First-principles data

formula, space group, system, functional, remark, result, experimental value
IrO2, P42/mnm, -0.75% biaxial strain in the (001) plane, DFT-PBEsol, -, cell volume per atom 10.5 Å³/atom, unstrained IrO2 (P42/mnm): volume 10.68 Å³/atom (diffraction)
Ir6MoSi6, P6/mmm, -, DFT-PBE, -, ΔHf -0.27 eV/atom, -
WRe3Se2Te6, P3m1, -, rVV10, -, cell volume per atom 25.5 Å³/atom, -
Sr4Mn3F14, P-62m, -, PBE+U, -, unit-cell edge length a 6.836 Å; length of lattice vector c 7.536 Å, -
Sc4InN5, C2/m, -, DFT (LDA), without LO-TO splitting, highest optical phonon frequency at Γ 611 cm⁻¹, -
Y2ScIn3N6, C2, -, GW (G₀W₀@PBE), -, calculated bandgap 1.83 eV, -
monoclinic Bi2O3, -, "+3% biaxial strain in (010), no Poisson relaxation", AM05, -, electron effective mass 0.72 m0, -
Sn8SiC, Imm2, -, DFT (LDA), without LO-TO splitting, highest optical phonon frequency at Γ 375 cm⁻¹, -
KMnH3, Pm-3m, spins ferromagnetic, DFT (r2SCAN), doubtful: it includes the strain energy of another functional's geometry, ΔHf -0.14 eV/atom, -
GeSi2N4, Cc, +1.6% axial strain in the [100] direction, PBEsol+D3(BJ), -, calculated bandgap 3.15 eV, -
Ru2Ni, P-3m1, -, RPBE, -, mean density of states in a window of roughly ±0.2 eV centred on EF 1.438 states/eV per atom; Fermi velocity averaged over the Fermi surface 3.577 10⁵ m/s, -
RuNiCuAl3, Amm2, -, AM05, -, cell volume per atom 12.6 Å³/atom, -
Cd5HgZn2Se8, P3m1, +2% axial strain in the [0001] direction, HSE06@PBE, -, calculated direct band gap 0.824 eV, -
ZrSSe, -, 2D sheet, DFT (r2SCAN), -, IP 6.23 eV, -
Ru3Ni, Cmc2_1, -1% axial strain in the [001] direction, DFT-PBE, -, unit-cell edge length a 8.510 Å; b 5.343 Å; length of lattice vector c 4.604 Å; mass density 11.48 g/cc; mean nearest-neighbour distance 2.616 Å; minimum first-shell coordination distance d_min of Ni 2.623 Å, -
LaIrP, I41md, -, DFT-PBEsol, -, lowest optical-branch frequency at the BZ center (negative for an imaginary mode) 82.43 cm⁻¹, -
GaP, -, -, PBE+SOC, -, mh* (harmonic average over directions) 0.201 m0, hole mass 0.62 m_e (zincblende)
Fe6Co6PtNi, P4mm, -, DFT-PBE, -, ΔHf -0.04 eV/atom, -
NdLaBr4, -, "2D sheet, under an in-plane biaxial strain of +1.5%", PET-OMat-S (machine-learned potential), -, elastic strain energy 4.337 meV atom⁻¹; avg. in-plane σ2D (tension > 0) 0.986 N/m, -
Co2Ag2AlBi, P3m1, -, DFT (LDA), doubtful, magnetic moment 0.36 μB per atom, -
LaYO3, P3m1, +2% biaxial strain parallel to (0001), TPSS, -, calculated direct band gap 4.477 eV, -
Ge2BiAsTe5, P3m1, P3m1 order with 40% unlike pairs, rev-vdW-DF2, -, unit-cell edge length a 4.235 Å; length of lattice vector c 17.04 Å; mass density 6.698 g/cc; mean nearest-neighbour distance 2.944 Å, -
C, R-3m, +1.6% biaxial strain parallel to (0001), GFN1-xTB (tight binding), -, cell volume per atom 9.0 Å³/atom, unstrained C (Fd-3m): volume 5.67 Å³/atom (diffraction)
Mg3CuO4, Cm, -, MACE-MPA-0 (machine-learned potential), -, cell volume per atom 11.3 Å³/atom, -